{"formula": "Ga4PAs3", "sg": "Pc, monoclinic", "case": "ε_biax = +3% in the (010) plane, all other strains zero", "experiment": "Ga4PAs3 (alloy, F-43m): band gap = 1.72 eV (film, photoluminescence)", "xc": "PBEsol", "calculated smallest direct gap [eV]": 0.159}
{"formula": "silver copper oxide (AgCu7O4)", "sg": "C2/m, monoclinic", "case": "+4.5% equibiaxial strain in (001)", "xc": "PBE", "calculated smallest direct gap [eV]": 0.479}
{"formula": "lanthanum yttrium aluminum oxide (LaYAl2O6)", "sg": "P4/mmm, tetragonal", "xc": "WC", "calculated smallest direct gap [eV]": 3.471}
{"formula": "SiGe", "sg": "Pnma, orthorhombic", "case": "+3% [010] uniaxial strain, lateral dimensions fixed", "xc": "PBE0", "calculated smallest direct gap [eV]": 1.220}